Computed values

When unstrained Cu2SiS3 (Cc) is measured, the band gap is 2.56 eV (powder). We ran B3LYP on orthorhombic Cu$_{2}$SiS$_{3}$ (Cmc2$_{1}$, no. 36) (-1% strain applied along the [100] axis) and found that its theoretical smallest direct gap is 2.937 eV, its energy relative to the unstrained cell is 0.566 meV/atom and its uniaxial stress, positive in tension is -0.988 GPa.
When L12 TiRh$_{3}$ (-3% strain applied along the [111] axis) is calculated with r2SCAN meta-GGA (remark: without LO-TO splitting), the highest zone-center phonon frequency is 248 cm-1.